Relaxed structures from a DFT study of Ba on Hf's site in HfO2 (P21/c)

They can include metastable forms and reference structures, such as a clean host or a free molecule. Learned potentials proposed many of the starting structures, and made any amorphous part.

A periodic cell (BaHf23O48, charge +2), relaxed in r2SCAN with forces of up to 0.38 eV/Å left:
72
Lattice="5.9776 -5.1817 -5.2301 5.9776 5.1817 -5.2301 3.3847 0 10.4407" pbc="T T T"
O 8.444 0.827 -7.008
Hf 10.177 -0.3 -6.827
O 8.925 -1.857 -5.884
O 10.904 1.135 -5.419
O 6.228 -1.315 -5.135
O 11.319 -1.29 -5.111
Hf 9.782 2.443 -4.467
O 7.901 1.844 -4.417
Hf 9.82 -2.273 -4.043
Hf 6.804 0.208 -3.742
Hf 12.042 0.21 -3.749
O 8.639 -0.695 -3.511
O 7.933 -3.029 -2.956
O 10.489 1.413 -2.782
O 5.202 -3.818 -2.651
O 5.237 1.28 -2.739
O 5.787 -1.273 -2.561
O 10.877 -1.275 -2.511
O 5.673 3.737 -2.518
O 7.904 -4.102 -1.906
O 12.788 0.931 -1.916
O 7.603 0.952 -1.874
O 2.435 0.858 -1.711
Hf 14.439 -0.225 -1.568
Hf 9.287 -0.143 -1.557
Hf 4.206 -0.229 -1.547
Hf 6.451 -2.737 -1.235
Hf 11.614 2.279 -1.06
Hf 6.385 2.376 -1.132
O 8.088 3.643 -0.855
O 8.105 -1.582 -0.8
O 2.891 -1.641 -0.732
O 9.973 1.299 -0.16
O 4.808 1.242 -0.1
O 5.341 -1.352 0.016
O 10.412 -1.229 0.098
O 7.226 -3.547 0.623
O 12.349 1.595 0.737
O 7.196 1.712 0.712
Hf 8.833 -2.34 1.024
Hf 8.888 2.803 1.048
Ba 1.424 -0.126 1.203
Hf 6.004 0.277 1.435
Hf 11.088 0.194 1.505
O 7.603 -0.924 1.811
O 7.696 4.252 1.813
O 12.691 -1.01 1.874
O 3.719 -1.139 2.085
O 9.539 -3.834 2.409
O 9.507 1.327 2.434
O 4.454 1.356 2.498
O 9.93 -1.294 2.662
O 10.015 3.837 2.655
O 5.029 -1.177 2.821
O 6.755 0.962 3.32
Hf 8.36 -0.217 3.677
Hf 3.506 -0.152 3.937
Hf 10.557 -2.709 3.951
Hf 10.565 2.335 4.04
Hf 5.565 2.431 4.134
O 7.206 -1.668 4.455
O 7.106 3.617 4.465
O 9.177 -3.853 4.978
O 9.066 1.168 5.072
O 9.381 3.704 5.086
O 4.035 1.318 5.157
O 4.508 -1.257 5.37
O 6.338 1.634 5.973
Hf 8.088 -2.461 6.322
Hf 7.972 2.778 6.283
Hf 5.176 0.196 6.803
O 6.82 -0.972 7.091

A periodic cell (BaHf23O48), relaxed in r2SCAN with forces of up to 0.24 eV/Å left:
72
Lattice="5.9776 -5.1817 -5.2301 5.9776 5.1817 -5.2301 3.3847 0 10.4407" pbc="T T T"
O 8.487 0.935 -7.021
Hf 10.257 -0.185 -6.834
Hf 7.322 -2.722 -6.315
O 9.058 -1.636 -6.123
O 10.876 1.257 -5.336
O 11.406 -1.204 -5.158
O 6.158 -1.254 -5.131
O 8.037 -3.047 -4.442
O 8.075 1.73 -4.385
Hf 9.799 -2.272 -4.213
Hf 6.809 0.09 -3.676
Hf 12.037 0.2 -3.712
O 8.674 -0.705 -3.474
O 8.123 2.744 -3.292
O 5.307 1.263 -2.772
O 5.269 -3.783 -2.651
O 10.486 1.318 -2.724
O 5.843 -1.347 -2.518
O 10.923 -1.33 -2.53
O 5.631 3.71 -2.486
O 2.523 0.886 -1.753
O 12.733 0.874 -1.807
O 7.547 0.735 -1.73
O 7.724 -4.342 -1.509
Hf 4.251 -0.208 -1.525
Hf 9.332 -0.195 -1.54
Hf 14.455 -0.18 -1.545
Hf 6.497 2.384 -1.164
Hf 6.51 -2.836 -1.118
O 8.228 3.474 -0.871
O 8.229 -1.759 -0.839
O 2.969 -1.577 -0.582
O 4.879 1.295 -0.137
O 9.973 1.29 -0.138
O 5.411 -1.229 0.073
O 10.466 -1.22 0.12
O 12.277 1.735 0.765
O 7.171 1.798 0.801
O 7.12 -3.344 0.893
Hf 4.015 -2.48 1.029
Hf 8.912 2.825 1.047
Hf 8.883 -2.331 1.107
Ba 1.356 -0.01 1.387
Hf 11.115 0.238 1.518
Hf 5.999 0.294 1.488
O 12.813 -0.827 1.737
O 7.699 -0.802 1.777
O 7.789 4.368 1.759
O 9.593 -3.814 2.464
O 4.336 1.321 2.471
O 9.519 1.379 2.47
O 4.725 -1.277 2.634
O 9.999 -1.269 2.722
O 10.081 3.871 2.665
O 6.687 0.9 3.389
Hf 8.423 -0.191 3.694
Hf 3.468 -0.098 3.906
Hf 10.636 2.419 4.045
Hf 5.583 -2.81 4.126
Hf 5.571 2.443 4.136
O 7.23 -1.67 4.39
O 7.193 3.524 4.39
O 9.063 -3.85 4.98
O 9.191 1.209 5.083
O 9.448 3.742 5.117
O 4.062 1.312 5.192
O 4.548 -1.215 5.348
O 6.363 1.691 6.008
Hf 8.077 -2.471 6.299
Hf 8.015 2.814 6.288
Hf 5.202 0.231 6.804
O 6.872 -0.94 7.105

A periodic cell (BaHf47O96), relaxed in r2SCAN with forces of up to 0.11 eV/Å left:
144
Lattice="-4.249 10.3634 -5.2171 -4.249 -10.3634 -5.2171 -6.8419 0 10.4537" pbc="T T T"
O -8.881 -1.496 -7.642
O -6.926 -4.464 -6.955
Hf -10.235 -0.213 -6.746
O -6.757 0.867 -6.693
Hf -7.995 -2.834 -6.346
Hf -8.047 2.342 -6.288
O -6.281 -1.717 -6.057
O -6.316 3.464 -5.999
O -4.525 -9.058 -5.444
O -4.498 -3.905 -5.358
O -9.612 1.232 -5.264
O -4.407 6.339 -5.331
O -4.433 1.274 -5.214
O -9.106 -1.264 -5.073
O -7.283 -3.447 -4.4
O -7.319 6.869 -4.421
O -7.364 1.79 -4.291
Hf -5.501 -7.642 -4.12
Hf -10.66 -2.379 -4.132
Hf -5.577 -2.383 -4.128
Hf -5.631 2.793 -4.087
Hf -5.639 7.966 -4.123
Hf -8.417 -4.991 -3.709
Hf -3.346 -4.967 -3.694
Hf -8.478 0.202 -3.671
Hf -8.483 5.382 -3.697
Hf -3.325 0.226 -3.628
Hf -3.431 5.248 -3.641
O -6.71 -6.084 -3.425
O -6.734 -0.845 -3.432
O -6.744 4.337 -3.399
O -11.886 -0.927 -3.322
O -4.931 6.427 -2.758
O -9.999 -3.872 -2.734
O -4.921 -3.854 -2.737
O -10.057 1.317 -2.67
O -4.939 1.326 -2.679
O -4.991 -8.983 -2.6
O -4.372 -6.504 -2.503
O -9.553 -1.352 -2.479
O -4.458 -1.341 -2.492
O -9.517 3.83 -2.491
O -4.456 3.808 -2.48
O -7.698 -4.352 -1.81
O -2.603 -4.293 -1.8
O -2.625 0.861 -1.784
O -7.732 6.057 -1.787
O -7.749 0.829 -1.744
O -12.844 0.855 -1.744
Hf -5.978 -5.442 -1.536
Hf -11.122 -0.22 -1.498
Hf -6.002 -0.209 -1.513
Hf -6.022 4.98 -1.505
Hf -8.837 -2.832 -1.127
Hf -3.819 -2.813 -1.086
Hf -8.897 2.369 -1.067
Hf -8.887 7.576 -1.066
Hf -3.776 2.365 -1.038
O -7.165 -6.93 -0.797
O -7.16 -1.756 -0.829
O -2.203 -1.669 -0.787
O -7.174 3.439 -0.8
O -2.058 3.417 -0.812
O -7.213 8.674 -0.745
O -12.382 -1.604 -0.562
O -10.439 -3.947 -0.139
O -5.383 -3.948 -0.113
O -10.483 1.251 -0.064
O -5.363 1.252 -0.085
O -5.336 6.444 -0.13
O -10.458 6.464 -0.099
O -4.864 -6.453 0.111
O -9.96 -6.442 0.116
O -9.932 -1.264 0.111
O -4.908 -1.26 0.133
O -4.871 3.923 0.121
O -9.924 3.97 0.124
O -8.148 -8.651 0.836
O -8.178 -3.455 0.804
O -8.178 1.741 0.845
O -3.038 1.71 0.831
O -13.273 2.092 0.815
O -8.14 6.893 0.822
O -13.214 -3.525 0.858
Hf -11.329 -2.513 1.043
Hf -6.414 -7.585 1.097
Hf -6.449 -2.379 1.094
Hf -6.431 2.8 1.094
Hf -11.527 2.882 1.086
Ba -14.032 -0.046 1.449
Hf -9.264 -5.024 1.543
Hf -9.348 0.246 1.544
Hf -4.228 0.209 1.54
Hf -9.313 5.416 1.548
O -7.552 -6.035 1.789
O -7.66 -0.881 1.811
O -2.553 -0.892 1.813
O -7.603 4.318 1.819
O -12.642 4.445 1.795
O -13.21 -2.481 1.918
O -10.818 -3.902 2.503
O -5.772 -3.84 2.49
O -10.987 1.322 2.543
O -5.823 1.327 2.503
O -10.88 6.545 2.503
O -10.393 -6.526 2.723
O -10.653 -1.298 2.661
O -5.34 -1.336 2.735
O -5.284 3.823 2.719
O -10.389 9.033 2.699
O -10.383 3.862 2.772
O -8.543 -4.304 3.427
O -8.646 0.849 3.437
O -3.512 0.841 3.431
O -8.547 6.082 3.477
Hf -11.998 -5.435 3.726
Hf -6.811 -5.376 3.699
Hf -6.88 -0.209 3.699
Hf -6.841 4.94 3.677
Hf -12.002 4.952 3.724
Hf -11.902 -0.119 3.951
Hf -9.763 -2.839 4.145
Hf -4.632 2.355 4.138
Hf -9.823 7.574 4.083
Hf -9.733 -7.948 4.151
Hf -9.737 2.408 4.184
O -7.953 -6.879 4.34
O -8.084 -1.701 4.411
O -8.021 3.448 4.415
O -6.211 1.257 5.097
O -11.019 8.877 5.165
O -10.853 -6.393 5.33
O -5.756 -1.242 5.33
O -10.812 -1.247 5.385
O -10.847 3.85 5.386
O -9.033 -3.441 6.006
O -8.978 1.714 6.055
Hf -7.307 -2.366 6.291
Hf -7.265 2.789 6.322
Hf -5.081 0.212 6.759
O -8.464 4.3 7.025
O -8.474 -0.883 7.055
O -6.629 1.315 7.683
Hf -7.744 -0.227 8.945

A periodic cell (BaHf23O48, charge +1, atomic moments summing to 0.9 μB), relaxed in r2SCAN with forces of up to 0.10 eV/Å left:
72
Lattice="5.9776 -5.1817 -5.2301 5.9776 5.1817 -5.2301 3.3847 0 10.4407" pbc="T T T"
O 8.484 0.932 -7.013
Hf 10.247 -0.181 -6.827
O 9.007 -1.656 -6.042
O 10.878 1.259 -5.337
O 6.074 3.75 -5.287
O 6.172 -1.27 -5.137
O 11.402 -1.203 -5.149
O 8.028 -3.005 -4.426
O 8.077 1.738 -4.372
Hf 9.911 -2.262 -4.167
Hf 6.816 0.084 -3.679
Hf 12.055 0.225 -3.708
O 8.684 -0.747 -3.473
O 8.094 2.771 -3.316
O 5.312 1.26 -2.768
O 5.253 -3.799 -2.657
O 10.486 1.324 -2.726
O 5.844 -1.349 -2.525
O 10.954 -1.322 -2.526
O 5.644 3.731 -2.479
O 7.566 0.747 -1.752
O 12.743 0.885 -1.813
O 2.509 0.898 -1.741
O 7.725 -4.341 -1.564
Hf 4.248 -0.207 -1.526
Hf 9.34 -0.195 -1.54
Hf 14.448 -0.191 -1.545
Hf 6.516 2.38 -1.174
Hf 6.509 -2.841 -1.133
O 8.225 -1.754 -0.851
O 8.223 3.484 -0.856
O 2.962 -1.565 -0.575
O 4.873 1.301 -0.133
O 9.973 1.29 -0.137
O 5.412 -1.232 0.064
O 10.47 -1.219 0.115
O 12.288 1.711 0.757
O 7.164 1.795 0.795
O 7.134 -3.351 0.864
Hf 4.015 -2.472 1.024
Hf 8.879 -2.326 1.082
Hf 8.909 2.82 1.052
Ba 1.373 0.027 1.331
Hf 11.108 0.239 1.518
Hf 6.002 0.281 1.486
O 12.78 -0.874 1.795
O 7.695 -0.809 1.777
O 7.787 4.365 1.766
O 9.585 -3.814 2.448
O 4.33 1.339 2.464
O 9.523 1.372 2.472
O 4.714 -1.264 2.626
O 9.985 -1.272 2.708
O 10.072 3.87 2.678
O 6.68 0.897 3.386
Hf 8.41 -0.187 3.696
Hf 3.466 -0.104 3.905
Hf 10.642 -2.727 4.047
Hf 10.636 2.414 4.049
Hf 5.58 -2.809 4.13
Hf 5.581 2.436 4.154
O 7.229 -1.668 4.401
O 7.207 3.521 4.412
O 9.087 -3.847 4.97
O 9.191 1.206 5.086
O 4.062 1.308 5.185
O 4.545 -1.222 5.351
O 6.367 1.68 6.016
Hf 8.067 -2.463 6.302
Hf 8.019 2.805 6.308
Hf 5.2 0.222 6.801
O 6.863 -0.949 7.116

A periodic cell (BaHf47O96, charge +1, atomic moments summing to 0.9 μB), relaxed in r2SCAN:
144
Lattice="-4.249 10.3634 -5.2171 -4.249 -10.3634 -5.2171 -6.8419 0 10.4537" pbc="T T T"
O -8.791 -1.447 -7.705
O -6.849 -4.253 -7.065
O -6.535 1.084 -7.018
Hf -10.216 -0.179 -6.778
Hf -8.061 -2.793 -6.321
Hf -8.036 2.457 -6.343
O -6.34 -1.582 -6.042
O -6.368 3.6 -5.913
O -4.486 -3.926 -5.351
O -9.593 1.276 -5.296
O -4.414 1.261 -5.26
O -4.502 6.371 -5.347
O -9.104 -1.235 -5.105
O -7.266 -3.461 -4.45
O -7.243 1.662 -4.489
O -7.328 6.861 -4.432
Hf -5.528 -7.586 -4.124
Hf -5.594 -2.354 -4.115
Hf -10.676 -2.341 -4.145
Hf -5.591 2.824 -4.113
Hf -5.654 7.975 -4.147
Hf -8.438 -4.963 -3.723
Hf -3.359 -4.945 -3.697
Hf -8.465 0.23 -3.702
Hf -8.489 5.383 -3.677
Hf -3.399 5.382 -3.716
Hf -3.344 0.251 -3.646
O -6.745 -6.08 -3.416
O -11.87 -0.859 -3.362
O -6.771 -0.88 -3.393
O -6.796 4.261 -3.349
O -10.006 -3.845 -2.765
O -4.952 6.461 -2.754
O -4.939 -3.81 -2.741
O -10.051 1.324 -2.679
O -4.93 1.353 -2.697
O -4.956 -8.94 -2.631
O -4.429 -6.422 -2.497
O -9.554 -1.327 -2.498
O -4.469 -1.3 -2.485
O -9.563 3.83 -2.452
O -4.431 3.863 -2.497
O -7.705 -4.301 -1.845
O -2.609 -4.253 -1.835
O -7.72 0.898 -1.816
O -2.593 0.932 -1.83
O -7.721 6.07 -1.807
O -12.892 0.878 -1.677
Hf -6.018 -5.397 -1.529
Hf -11.124 -0.2 -1.504
Hf -6.007 -0.199 -1.512
Hf -6.015 4.973 -1.522
Hf -8.85 -2.788 -1.128
Hf -3.836 -2.797 -1.094
Hf -8.892 2.361 -1.058
Hf -3.781 2.403 -1.077
Hf -8.882 7.568 -1.087
O -7.192 -6.867 -0.758
O -7.172 -1.719 -0.808
O -2.25 -1.621 -0.794
O -7.201 3.466 -0.784
O -2.076 3.519 -0.812
O -7.188 8.684 -0.785
O -12.388 -1.652 -0.75
O -12.351 3.337 -0.619
O -10.407 -3.973 -0.18
O -5.389 -3.94 -0.109
O -5.341 1.275 -0.114
O -10.449 6.427 -0.102
O -5.344 6.46 -0.136
O -10.519 1.249 -0.035
O -4.861 -6.458 0.12
O -9.951 -6.435 0.105
O -9.956 -1.306 0.093
O -4.905 -1.248 0.127
O -4.874 3.936 0.101
O -9.985 3.921 0.174
O -8.139 -8.657 0.819
O -8.14 -3.485 0.8
O -13.338 -3.396 0.811
O -8.15 1.705 0.803
O -3.003 1.711 0.774
O -8.141 6.924 0.809
Hf -11.508 -2.606 0.895
Hf -6.424 -7.589 1.094
Hf -6.427 -2.383 1.101
Hf -6.424 2.799 1.076
Ba -14.066 -0.016 1.277
Hf -11.457 2.877 1.253
Hf -9.263 -4.99 1.515
Hf -9.316 0.21 1.525
Hf -4.205 0.225 1.511
Hf -9.294 5.439 1.538
O -7.592 -0.869 1.789
O -2.523 -0.867 1.805
O -7.607 4.308 1.789
O -12.675 4.415 1.782
O -7.641 -6.141 1.905
O -11.937 -0.975 1.973
O -13.306 2.157 2.405
O -5.813 -3.885 2.515
O -10.824 -3.804 2.472
O -5.773 1.329 2.477
O -10.88 6.545 2.498
O -10.796 1.368 2.574
O -10.45 -6.467 2.681
O -5.286 -1.353 2.716
O -5.281 3.835 2.698
O -10.395 3.886 2.767
O -10.106 -1.219 2.956
O -8.52 0.9 3.417
O -3.467 0.888 3.398
O -8.544 6.072 3.418
O -8.576 -4.4 3.457
Hf -6.828 4.95 3.634
Hf -12.035 -5.363 3.693
Hf -6.838 -0.206 3.676
Hf -12.021 4.986 3.723
Hf -6.868 -5.461 3.766
Hf -11.759 -0.247 3.885
Hf -9.863 -7.885 3.973
Hf -4.628 2.368 4.126
Hf -9.832 7.547 4.082
Hf -9.688 -2.893 4.186
Hf -9.71 2.388 4.171
O -8.007 -1.74 4.411
O -8.014 3.483 4.395
O -11.301 -8.983 4.961
O -6.187 1.265 5.074
O -11.069 8.894 5.099
O -10.8 -6.444 5.337
O -5.717 -1.241 5.325
O -10.812 -1.288 5.425
O -10.836 3.882 5.36
O -8.99 -3.459 6.034
O -8.966 1.717 6.027
Hf -7.272 -2.356 6.297
Hf -7.294 2.834 6.261
Hf -5.082 0.213 6.735
O -8.487 -0.88 7.04
O -8.475 4.354 7
O -6.626 1.372 7.629
O -6.152 -1.305 7.889
Hf -7.776 -0.232 8.894

A periodic cell (BaHf47O96, charge +1, atomic moments summing to 0.9 μB), relaxed in r2SCAN with forces of up to 0.12 eV/Å left:
144
Lattice="-4.249 10.3634 -5.2171 -4.249 -10.3634 -5.2171 -6.8419 0 10.4537" pbc="T T T"
O -8.842 -1.47 -7.665
O -6.918 -4.449 -6.969
Hf -10.226 -0.213 -6.757
O -6.75 0.851 -6.743
Hf -7.996 -2.829 -6.346
Hf -8.038 2.328 -6.299
O -6.277 -1.719 -6.05
O -6.31 3.454 -6.008
O -4.506 -9.058 -5.458
O -4.497 -3.919 -5.354
O -9.607 1.226 -5.274
O -4.399 6.338 -5.331
O -4.429 1.263 -5.221
O -9.096 -1.269 -5.087
O -7.276 -3.461 -4.41
O -7.308 6.854 -4.426
O -7.342 1.759 -4.323
Hf -5.512 -7.645 -4.12
Hf -10.652 -2.38 -4.139
Hf -5.576 -2.392 -4.123
Hf -5.625 2.785 -4.093
Hf -5.635 7.961 -4.117
Hf -8.416 -4.995 -3.713
Hf -3.36 -4.983 -3.697
Hf -8.47 0.191 -3.679
Hf -8.479 5.373 -3.693
Hf -3.325 0.217 -3.632
Hf -3.433 5.243 -3.64
O -6.71 -6.101 -3.42
O -6.733 -0.861 -3.425
O -6.746 4.317 -3.396
O -11.885 -0.93 -3.318
O -4.933 6.436 -2.755
O -9.994 -3.877 -2.737
O -4.915 -3.863 -2.735
O -10.051 1.305 -2.674
O -4.931 1.322 -2.683
O -4.982 -8.988 -2.615
O -4.371 -6.513 -2.504
O -9.549 -1.36 -2.484
O -4.448 -1.348 -2.489
O -9.528 3.819 -2.483
O -4.452 3.807 -2.482
O -7.687 -4.352 -1.817
O -2.592 -4.31 -1.813
O -7.738 0.829 -1.758
O -2.617 0.854 -1.788
O -7.728 6.051 -1.79
O -12.848 0.861 -1.714
Hf -5.977 -5.451 -1.533
Hf -11.114 -0.225 -1.505
Hf -5.996 -0.221 -1.514
Hf -6.02 4.973 -1.504
Hf -8.828 -2.839 -1.131
Hf -3.811 -2.827 -1.087
Hf -8.881 2.355 -1.077
Hf -8.881 7.568 -1.071
Hf -3.776 2.357 -1.043
O -7.171 -6.926 -0.785
O -7.158 -1.756 -0.821
O -2.177 -1.688 -0.793
O -7.175 3.435 -0.798
O -2.056 3.421 -0.816
O -7.202 8.671 -0.755
O -12.38 -1.602 -0.557
O -5.375 -3.956 -0.113
O -10.435 -3.947 -0.138
O -5.36 1.245 -0.087
O -10.495 1.252 -0.06
O -5.332 6.439 -0.13
O -10.453 6.451 -0.098
O -4.857 -6.465 0.113
O -9.96 -6.442 0.113
O -9.929 -1.269 0.104
O -4.895 -1.272 0.129
O -4.867 3.913 0.119
O -9.927 3.956 0.13
O -8.144 -8.667 0.834
O -8.165 -3.475 0.8
O -8.182 1.731 0.842
O -3.031 1.694 0.819
O -8.134 6.897 0.821
O -13.222 -3.497 0.88
O -13.33 2.153 0.898
Hf -11.318 -2.512 1.039
Hf -6.409 -7.596 1.092
Hf -6.438 -2.391 1.092
Hf -6.428 2.793 1.095
Hf -11.441 2.877 1.115
Ba -14.008 -0.013 1.394
Hf -9.262 -5.023 1.539
Hf -9.333 0.225 1.542
Hf -4.227 0.201 1.536
Hf -9.296 5.425 1.548
O -7.576 -6.078 1.825
O -7.656 -0.896 1.813
O -2.55 -0.903 1.813
O -7.599 4.315 1.817
O -12.651 4.392 1.79
O -13.218 -2.446 1.916
O -10.818 -3.901 2.502
O -5.781 -3.861 2.495
O -10.986 1.321 2.53
O -5.819 1.316 2.501
O -10.882 6.528 2.503
O -10.406 -6.527 2.715
O -10.65 -1.298 2.658
O -5.334 -1.349 2.732
O -5.281 3.816 2.718
O -10.391 9.025 2.703
O -10.377 3.851 2.76
O -8.549 -4.315 3.429
O -8.647 0.832 3.435
O -3.5 0.843 3.422
O -8.544 6.083 3.475
Hf -12.005 -5.427 3.721
Hf -6.827 -5.39 3.707
Hf -6.873 -0.221 3.7
Hf -11.997 4.945 3.73
Hf -6.831 4.937 3.674
Hf -11.898 -0.135 3.948
Hf -9.778 -7.944 4.099
Hf -4.63 2.348 4.137
Hf -9.819 7.569 4.078
Hf -9.762 -2.847 4.151
Hf -9.728 2.393 4.185
O -7.994 -6.896 4.408
O -8.079 -1.716 4.411
O -8.018 3.442 4.406
O -6.21 1.251 5.095
O -11.005 8.888 5.181
O -10.85 -6.414 5.323
O -5.752 -1.251 5.332
O -10.806 -1.26 5.384
O -10.848 3.846 5.374
O -9.028 -3.469 6.008
O -8.98 1.711 6.052
Hf -7.307 -2.38 6.289
Hf -7.27 2.791 6.306
Hf -5.076 0.2 6.753
O -8.466 -0.886 7.048
O -8.461 4.312 7.012
O -6.617 1.32 7.678
Hf -7.749 -0.235 8.934

A periodic cell (BaHf47O96, charge +2), relaxed in r2SCAN with forces of up to 0.14 eV/Å left:
144
Lattice="-4.249 10.3634 -5.2171 -4.249 -10.3634 -5.2171 -6.8419 0 10.4537" pbc="T T T"
O -8.777 -1.438 -7.714
O -6.856 -4.253 -7.063
O -6.581 1.079 -7.039
Hf -10.218 -0.186 -6.78
Hf -8.079 -2.796 -6.323
Hf -8.065 2.452 -6.339
O -6.373 -1.549 -6.037
O -6.374 3.578 -5.92
O -4.506 -3.924 -5.357
O -9.6 1.269 -5.288
O -4.511 6.372 -5.349
O -4.434 1.296 -5.218
O -9.118 -1.244 -5.108
O -7.271 -3.461 -4.456
O -7.239 1.642 -4.497
O -7.33 6.856 -4.431
Hf -5.522 -7.613 -4.116
Hf -10.687 -2.354 -4.146
Hf -5.601 -2.366 -4.102
Hf -5.609 2.832 -4.098
Hf -5.659 7.982 -4.136
Hf -8.432 -4.969 -3.727
Hf -3.38 -4.963 -3.689
Hf -8.471 0.221 -3.703
Hf -8.502 5.387 -3.679
Hf -3.418 5.375 -3.706
Hf -3.333 0.251 -3.615
O -6.746 -6.094 -3.416
O -6.771 -0.885 -3.39
O -6.811 4.266 -3.351
O -11.895 -0.891 -3.341
O -10.01 -3.857 -2.769
O -4.947 -3.816 -2.739
O -10.059 1.315 -2.679
O -4.929 1.354 -2.679
O -4.964 6.463 -2.748
O -4.971 -8.952 -2.62
O -4.437 -6.429 -2.492
O -9.558 -1.332 -2.502
O -4.471 -1.305 -2.477
O -9.569 3.826 -2.452
O -4.441 3.866 -2.493
O -7.702 -4.303 -1.856
O -2.618 -4.256 -1.835
O -7.725 0.896 -1.819
O -2.582 0.934 -1.818
O -7.736 6.07 -1.807
O -12.891 0.873 -1.679
Hf -6.029 -5.408 -1.527
Hf -11.124 -0.207 -1.513
Hf -6.007 -0.198 -1.507
Hf -6.029 4.976 -1.52
Hf -8.835 -2.792 -1.142
Hf -3.838 -2.799 -1.083
Hf -8.895 2.366 -1.073
Hf -3.785 2.401 -1.068
Hf -8.895 7.566 -1.084
O -7.209 -6.873 -0.751
O -7.181 -1.714 -0.803
O -2.248 -1.621 -0.778
O -7.203 3.463 -0.787
O -2.07 3.5 -0.816
O -7.207 8.684 -0.774
O -12.425 -1.62 -0.693
O -12.357 3.331 -0.61
O -10.389 -4.026 -0.21
O -5.397 -3.942 -0.107
O -5.348 1.274 -0.103
O -10.468 6.426 -0.101
O -5.353 6.456 -0.136
O -10.521 1.238 -0.036
O -9.962 -6.46 0.104
O -4.875 -6.464 0.123
O -9.982 -1.336 0.091
O -4.918 -1.253 0.137
O -4.875 3.932 0.1
O -9.993 3.917 0.176
O -8.149 -8.68 0.818
O -8.148 -3.506 0.787
Hf -11.504 -2.734 0.789
O -8.147 1.708 0.792
O -3.006 1.697 0.777
O -8.154 6.912 0.807
Hf -6.435 -7.602 1.094
Hf -6.44 -2.394 1.103
Hf -6.413 2.797 1.07
Ba -13.929 -0.114 1.26
Hf -11.476 2.88 1.255
Hf -9.253 -5.021 1.517
Hf -9.299 0.248 1.493
Hf -4.216 0.219 1.522
Hf -9.308 5.437 1.537
O -7.649 -0.903 1.802
O -2.545 -0.889 1.825
O -7.625 4.295 1.784
O -12.689 4.407 1.792
O -7.648 -6.164 1.921
O -11.634 -1.176 2.158
O -13.359 2.137 2.369
O -5.828 -3.893 2.516
O -10.812 -3.809 2.45
O -5.802 1.316 2.483
O -10.897 6.535 2.495
O -10.864 1.331 2.574
O -10.46 -6.477 2.683
O -5.325 -1.356 2.724
O -5.285 3.819 2.69
O -10.406 3.872 2.769
O -10.32 -1.205 2.862
O -8.575 0.881 3.396
O -3.478 0.879 3.401
O -8.544 6.083 3.431
O -8.582 -4.407 3.459
Hf -6.838 4.915 3.607
Hf -12.05 -5.377 3.69
Hf -6.866 -0.214 3.68
Hf -12.038 4.979 3.73
Hf -6.868 -5.468 3.773
Hf -9.866 -7.896 3.983
Hf -11.834 -0.168 4.002
Hf -4.639 2.351 4.13
Hf -9.867 7.539 4.078
Hf -9.709 -2.932 4.194
Hf -9.723 2.395 4.175
O -8.096 -1.712 4.407
O -8.027 3.466 4.39
O -11.251 -9.019 5.006
O -6.209 1.252 5.078
O -11.061 8.901 5.124
O -10.807 -6.449 5.339
O -5.764 -1.253 5.324
O -10.828 -1.269 5.426
O -10.849 3.885 5.364
O -9.009 -3.482 6.018
O -8.973 1.706 6.019
O -9.119 6.983 6.046
Hf -7.3 -2.362 6.296
Hf -7.3 2.823 6.266
Hf -5.096 0.201 6.742
O -8.481 4.359 6.989
O -8.5 -0.898 7.063
O -6.638 1.36 7.642
O -6.169 -1.32 7.897
Hf -7.768 -0.234 8.92

A periodic cell (BaHf23O48, charge +2), relaxed in HSE06 with forces of up to 0.24 eV/Å left:
72
Lattice="5.9776 -5.1817 -5.2301 5.9776 5.1817 -5.2301 3.3847 0 10.4407" pbc="T T T"
O 8.447 0.834 -7.004
Hf 10.182 -0.296 -6.828
O 8.927 -1.861 -5.878
O 10.907 1.137 -5.411
O 6.23 -1.312 -5.136
O 11.316 -1.291 -5.117
Hf 9.771 2.438 -4.462
O 7.885 1.863 -4.409
Hf 4.711 -2.467 -4.119
Hf 9.816 -2.276 -4.046
Hf 6.81 0.208 -3.742
Hf 12.044 0.208 -3.746
O 8.657 -0.676 -3.516
O 7.919 -3.069 -2.973
O 10.496 1.411 -2.774
O 5.241 1.285 -2.734
O 5.203 -3.825 -2.641
O 5.785 -1.274 -2.56
O 10.88 -1.278 -2.512
O 5.684 3.746 -2.529
O 7.907 -4.08 -1.957
O 7.608 0.955 -1.879
O 12.802 0.954 -1.931
O 2.435 0.857 -1.711
Hf 14.441 -0.219 -1.566
Hf 9.293 -0.139 -1.558
Hf 4.205 -0.229 -1.546
Hf 6.446 -2.744 -1.233
Hf 6.385 2.378 -1.135
O 8.1 -1.583 -0.804
O 8.079 3.653 -0.843
O 2.886 -1.634 -0.721
O 9.98 1.302 -0.156
O 4.809 1.244 -0.096
O 5.33 -1.353 0.023
O 10.404 -1.226 0.094
O 7.242 -3.572 0.598
O 12.359 1.583 0.73
O 7.202 1.701 0.701
Hf 8.83 -2.341 1.022
Hf 8.885 2.804 1.048
Ba 1.421 -0.146 1.184
Hf 6.003 0.278 1.436
Hf 11.094 0.19 1.504
O 7.587 -0.943 1.824
O 7.687 4.236 1.83
O 12.678 -1.033 1.897
O 3.724 -1.156 2.112
O 9.544 -3.836 2.409
O 9.514 1.324 2.431
O 4.45 1.35 2.5
O 9.921 -1.292 2.656
O 10.012 3.839 2.651
O 4.983 -1.18 2.803
O 6.76 0.974 3.31
Hf 8.359 -0.216 3.679
Hf 10.564 -2.704 3.948
Hf 3.488 -0.138 3.945
Hf 10.564 2.339 4.037
Hf 5.574 2.437 4.138
Hf 5.639 -2.894 4.17
O 7.21 -1.66 4.474
O 7.098 3.64 4.486
O 9.196 -3.85 4.985
O 9.07 1.173 5.073
O 9.379 3.71 5.082
O 4.042 1.328 5.159
O 4.505 -1.255 5.365
O 6.347 1.624 5.965
Hf 7.977 2.782 6.281
Hf 5.181 0.194 6.802
O 6.817 -0.985 7.102
